Simulation summary

Crystal  Space group  Case  Functional  Remark  Result  lab value
Cu₃Hg₂  C2/m  -  PBEsol  -  density 13.12 g/cm3; mean distance to the closest neighbouring atom 2.593 Å; lattice parameter a 9.506 Å; lattice parameter b 2.909 Å; c-axis lattice parameter 7.011 Å; conventional-cell β 129.4 °  -
PtCoSi₂  Pmn2₁  -  PBEsol  -  ΘD (elastic) 449.6 K  -
Al₂GaInSb₄  I4̄  -  r²SCAN  -  hole eff. mass (directional harmonic avg.) 0.136 m_0  -
MgZn2S2Se  P3m1  -  PBEsol  -  lowest q = 0 optical phonon frequency ν_opt (minus sign if imaginary) 49.83 cm^-1; ⟨ε∞⟩ 5.731; mean κ_lat (T = 300 K) 12.95 W/mK; κ_lat ⊥ c at 300 K 14.46 W/mK; lattice thermal conductivity parallel to c (300 K) 9.940 W/mK; average κL at 300 K (isotopically pure) 13.58 W/mK  -
Mg₂SiO₄  P3̄m1  +3% (0001) biaxial strain  HSE06+BSE  -  Eb (lowest direct exciton) 0.734 eV; 589 nm refractive index with excitonic contributions included 1.719  unstrained Mg2SiO4 (forsterite): refractive index = 1.67 (at 589 nm, single value for birefringent crystal)
InSbSe3  Cmc21  +1.5% uniaxial strain along [100]  rVV10  -  lowest q = 0 optical phonon frequency ν_opt (minus sign if imaginary) 29.82 cm^-1  -
Al3BNP3  Cm  at 6 GPa  MACE-MPA-0 (machine-learned potential)  -  lowest q = 0 optical phonon frequency ν_opt (minus sign if imaginary) 100.2 cm^-1  -
SnSr₆SiNF  F4̄3m  -  r²SCAN  -  formation enthalpy -1.22 eV/atom  -
FeNi2Cu  P4/mmm  -  PET-OMat-S (machine-learned potential)  without LO-TO splitting  top zone-centre optical mode 289 cm^-1  -
TaCa₂O₄  I4/mmm  at p = 2 GPa  HSE12  -  volume per atom 13.2 Å³ per atom  -
PtNi₃Ti₄Ge₄  P4̄3m  -  LDA  -  electron effective mass m* 0.76 m_0  -
PbO  I4/m  shear strain of +1.2% between the [100] and [001] directions  HISS  doubtful: the k-points may have missed a band edge, or a crossing of bands  calculated band gap 2.41 eV  unstrained PbO (tetragonal alpha-PbO, P4/nmm): band gap = 1.9 eV (optical measurement)
cubic CdS  F4̄3m  shear strain of +1.5% between the [110] and [001] directions  r²SCAN  without LO-TO splitting  top zone-centre optical mode 230 cm^-1  CdS (F-43m): highest zone-centre phonon = 246 cm⁻¹ (film, 4.1 nm, 100 K, in situ resonant Raman)
CdZn4SSe4  I-4m2  -  PET-OMat-S (machine-learned potential)  -  compression modulus 55 GPa  -
MgRh5  R32  -2.4% biaxial strain in the (0001) plane  HSE12s  -  mean density of states in a window of roughly ±0.2 eV centred on EF 0.974 states/eV per atom; strain energy 23.12 meV atom⁻¹; mean biaxial stress (tension positive) -11.52 GPa  -
BiNaTe₂  R3m  -  r²SCAN  -  density 5.987 g/cm3; mean distance to the closest neighbouring atom 3.190 Å; lattice parameter a 4.448 Å; c-axis lattice parameter 23.66 Å; ⟨d⟩ from the Na site to its 6 NNs 3.326 Å  -
Sr₄SSe₃  P4/mmm  -  GW (G0W0 from HSE06)  -  calculated smallest direct gap 4.089 eV  -
RuSc₂Mg₃  P4/mmm  -  optB88-vdW  -  mean density of states in a window of roughly ±0.2 eV centred on EF 0.468 states/eV per atom  -
ZnO  F4̄3m  -  r2SCAN+D3(BJ)  -  calculated smallest direct gap 1.143 eV  band gap = 3.27 eV (zinc blende)
Mg₂BaP₂  I4/mmm  -  PBEsol  without LO-TO splitting  top zone-centre optical mode 345 cm^-1  -
AuSiAs  R3m  -1.5% strain applied along the [112̄0] axis  PBEsol  -  strain energy 1.518 meV atom⁻¹; uniaxial stress (tension positive) -1.482 GPa  -
SnRuLu  P4/nmm  -  PBEsol  -  C33 177.7 GPa; C44 10.00 GPa; free-carrier plasma energy averaged over all directions 3.535 eV; in-plane Drude plasma frequency 3.776 eV; bare c-axis plasma frequency ωp,c 2.995 eV; (ρλ)_avg over directions 16.79 10⁻¹⁶ Ω m²  -
AlIn₂N₃  P3̄m1  -2.4% (0001) biaxial strain  r2SCAN0  -  calculated band gap 3.51 eV  -
MoHfFeAl  P4mm  -  mBEEF  -  mean density of states in a window of roughly ±0.2 eV centred on EF 0.802 states/eV per atom; mean magnitude of the group velocity on the Fermi surface 2.827 10⁵ m/s; spin polarization P close to the Fermi level 9.91 %; highest spin moment of any atom 1.831 Bohr magnetons  -